With HSE06, we obtain for BaScAuS3 (space group P21/m) a theoretical lowest direct band-gap energy E_dir of 1.034 eV. Calculations on KZnSb(11-20) (space group P63/mmc, #194) (6.7 Å film) with HSE06 yield a theoretical lowest direct band-gap energy E_dir of 1.428 eV. Calculations on the (010) surface of barium metavanadate (BaV2O6) (space group C2/m, #12) (3.7 Å film) with HISS yield a theoretical lowest direct band-gap energy E_dir of 5.079 eV. With HSE06, we obtain for the (110) surface of YSO (space group Cmce) (10.2 Å film) a theoretical lowest direct band-gap energy E_dir of 2.939 eV. With HSE06, we obtain for RbNa2SbO4(100) (space group I-42m, #121) (14.9 Å film) a theoretical lowest direct band-gap energy E_dir of 4.087 eV. With GW (G0W0 from r2SCAN), we obtain for silicon disulfide (SiS2) (space group Pna21, #33) a theoretical lowest direct band-gap energy E_dir of 4.866 eV. Calculations on titanium dichloride (TiCl2) (space group C2/m, #12) with GLLB-SC yield a theoretical lowest direct band-gap energy E_dir of 0.600 eV. Calculations on the (10-10) surface of silver aluminate (AgAlO2) (space group P63/mmc, #194) (10.0 Å film) with HSE06 yield a theoretical lowest direct band-gap energy E_dir of 3.460 eV. Calculations on Cs2SbOF5 (space group I4mm, #107) with HISS yield a theoretical lowest direct band-gap energy E_dir of 6.147 eV. Calculations on BaMgS2(100) (space group Pnma, #62) (7.1 Å film) with HSE06 yield a theoretical lowest direct band-gap energy E_dir of 2.587 eV. Calculations on the (010) surface of MgCdSSe (space group Cm) (10.4 Å film) with HSE06 yield a theoretical lowest direct band-gap energy E_dir of 3.110 eV. Calculations on SrCaO4(010) (space group C2/m, #12) (9.5 Å film) with HISS yield a theoretical lowest direct band-gap energy E_dir of 4.613 eV. With N12-SX, we obtain for CdZnS2 (space group Pmn21, #31) a theoretical lowest direct band-gap energy E_dir of 2.710 eV. Calculations on Sr2Zr3O8(110) (space group C2/m, #12) (5.6 Å film) with HSE06 yield a theoretical lowest direct band-gap energy E_dir of 5.073 eV. With HSE06, we obtain for SnSe (space group I4/m) a theoretical lowest direct band-gap energy E_dir of 1.797 eV. Experimentally, SnSe (Pnma) has a smallest direct gap of 1.3 eV. Calculations on the (100) surface of Pb2CdSeTe2 (space group C2/m) (13.0 Å film) with HISS yield a theoretical lowest direct band-gap energy E_dir of 1.743 eV. Calculations on a two-dimensional crystal of Pd2SeS3 (space group Pc, #7) (3 layers) with HSE06 yield a theoretical lowest direct band-gap energy E_dir of 1.744 eV. Calculations on CsAlTe2(100) (space group C2/c, #15) (11.1 Å film) with sX-LDA yield a theoretical lowest direct band-gap energy E_dir of 2.192 eV. Calculations on Zr2TiO6 (space group P42/mnm, #136) with HISS+SOC yield a theoretical lowest direct band-gap energy E_dir of 5.096 eV. With HSE06, we obtain for SrYCuS3(010) (space group P21/m, #11) (7.7 Å film) a theoretical lowest direct band-gap energy E_dir of 2.849 eV. Calculations on LiLaAg2P2 (space group P-3m1, #164) with sX-LDA (remark: doubtful: the gap is so narrow that the bands may be crossed or inverted) yield a theoretical lowest direct band-gap energy E_dir of 0.935 eV. Calculations on Ga2SnTe(110) (space group I-42d, #122) (6.5 Å film) with r2SCAN (remark: doubtful: the gap is so narrow that the bands may be crossed or inverted) yield a theoretical lowest direct band-gap energy E_dir of 0.303 eV. Calculations on the (010) surface of copper germanium selenide (Cu2GeSe3) (space group Cmc21, #36) (10.1 Å film) with HSE06 yield a theoretical lowest direct band-gap energy E_dir of 1.382 eV. Experimentally, bulk Cu2GeSe3 (Imm2) has a band gap of 0.78 eV. Calculations on a two-dimensional crystal of TiSnPt2Se8 (space group Cm, #8) (1 layer) with HSE06+D3 yield a theoretical lowest direct band-gap energy E_dir of 1.337 eV.